At the r²SCAN+rVV10 level, Ti2VTeSe4 [P-1, triclinic] shows a maximum atomic magnetic moment μ_max of 2.17 Bohr magnetons, a magnetization of 0.00 T, a Fermi-level spin polarization magnitude of 0.00 % and an E(lowest non-FM order) − E(FM) of -50 meV per magnetic atom.

At the r²SCAN level, Mg6HgO8 [Fm-3m] shows a volume of 10.4 Å3/atom.

At the r²SCAN+rVV10 level, NiTeSe5 [P1, triclinic] shows a theoretical density of 5.69 g/cm^3, a formation energy ΔEcp relative to the most competing phases of 89 meV atom⁻¹, a cohesive energy per atom of 3.05 eV atom⁻¹ and a N(EF) of 0.13 per eV per atom.

According to r²SCAN+rVV10, VTeS [C2/m, monoclinic] has a volume of 21.8 Å3/atom.

According to r²SCAN+rVV10, AlGe5Bi2 [Cm] has a volume of 25.6 Å3/atom.

At the r²SCAN level, Ti2TaVN6 [P2221] shows a volume of 12.3 Å3/atom.

At the r²SCAN+U level, zirconium titanate (ZrTiO4) [P2/c, monoclinic] shows an E_form of -3.56 eV atom⁻¹. Experiment gives ZrTiO4 (alloy, Pbcn) a formation enthalpy of -2024 kJ/mol (298 K, oxide-melt solution calorimetry).

According to DD-r²SCANH with spin-orbit coupling, Rb3MnGa2O6(OH)4 [P2, monoclinic] has a theoretical energy band gap of 3.67 eV.

At the r²SCAN level, ClF3 [P21/c] shows a volume of 15.2 Å3/atom. Measurements on it find a volume of 16.09 Å³/atom (diffraction).

According to anisotropic Eliashberg theory in PBEsol, La2Fe3CoGe4 [C222, orthorhombic] has a critical temperature within the anisotropic Migdal–Eliashberg formalism of 0.0 K.

According to r²SCAN, Ga2TiO4 [P2/m, monoclinic] has a theoretical density of 4.62 g/cm^3 and a cohesive energy per atom of 5.52 eV atom⁻¹.

According to HSE06, rubidium uranate (Rb2UO4) [I4/mmm, tetragonal] has an elastic modulus E at the HSE06 level of 70 GPa, an elastic shear modulus of 27 GPa, a K0 of 53 GPa, a G_min of 13.0 GPa and a minimum thermal conductivity κ_min of 0.64 W/(m·K).

According to r²SCAN+rVV10, Zr2SnO5 [P21/m] has a theoretical minimum direct band gap of 2.04 eV.

At the PBEsol level, MnFeB2 [Pmn2_1, orthorhombic] shows a theoretical energy band gap of 0.00 eV.

According to HSE06, La8Zr5Tc3O28 [R-3m, rhombohedral] has a theoretical energy band gap of 3.01 eV.

According to r²SCAN+U, BaPbCr2O5 [P1] has an E_form of -2.25 eV atom⁻¹.